formula & symmetry & system & observed & theory & remark & result \\
\hline
ZrGe$_{2}$SiO$_{8}$ & Pm & - & - & CHGNet 0.3.0 (machine-learned potential) & doubtful: the cell and its end members may not have kept one structure & enthalpy of mixing ΔH$_{mix}$ from the P2/m end members Ge$_{3}$SiO$_{8}$ and Zr$_{3}$SiO$_{8}$ 20.75 meV/atom \\
TaWMo$_{2}$P$_{4}$ & Amm2 & S$_{\mathrm{P}}$ center (next to 3 Mo, 1 Ta and 2 W), 25% S doping & - & PBEsol+SOC & - & density of states within about 0.4 eV of the Fermi energy 0.482 states/eV per atom \\
WMoS$_{2}$Se$_{2}$ & P3m1 & - & WMoS2Se2 (alloy, P63/mmc): optical gap 1.74 eV (nanostructure, UV-Vis absorbance) & HSEsol & - & calculated largest spacing between adjacent energy levels near the Fermi level 1.009 eV; calculated HOMO-LUMO energy gap ΔE$_{HL}$ 1.009 eV \\
ordered W$_{0.6}$Mo$_{0.4}$Si$_{2}$ & Fmmm & - & - & MACE-MPA-0 (machine-learned potential) & - & volume per atom 13.5 Å3/atom \\
Ga3AlS6 & R3 & - & - & r²SCAN & - & a-axis lattice constant 6.117 Å; lattice constant c 16.59 Å; crystallographic density D$_{x}$ 3.972 g/cc; mean nearest-neighbor separation 2.382 Å; mean nearest-neighbour (NN) distance of gallium for a coordination number of 6 2.466 Å \\
PtPd$_{3}$Ni$_{2}$Si$_{3}$ & Amm2 & - & - & r²SCAN & doubtful: it includes the strain energy of another functional's geometry & enthalpy of formation -0.63 eV/atom \\
Y$_{2}$Sc$_{3}$InN$_{6}$ & C2/m & - & - & GGA-PBEsol & - & directionally averaged hole effective mass (harmonic mean) 0.577 m_0 \\
Li2AgSn2 & I41/amd & - & - & GGA-PBEsol & - & volume per atom 20.5 Å3/atom \\
AlB$_{3}$N$_{2}$P$_{2}$ & Imm2 & - & - & PET-OMat-S (machine-learned potential) & - & enthalpy of formation -0.27 eV/atom \\
Sc$_{4}$CdPb (11$\bar{2}$0) surface & P$\bar{6}$m2 & 7.5 Å thick & - & GGA-PBE & doubtful: it includes the strain energy of another functional's geometry & E$_{surf}$ 1.13 J/m^2 \\
GaAl$_{2}$Sb$_{2}$As (100) surface & Imm2 & 8.6 Å thick & - & HSE06@PBE & - & electron affinity 3.75 eV \\
B2 MgAu & Pm$\bar{3}$m & Mg$_{\mathrm{Au}}$ (q = 0) center, supercell of 32 atoms & - & SCAN & - & density of states within about 0.4 eV of the Fermi energy 0.274 states/eV per atom \\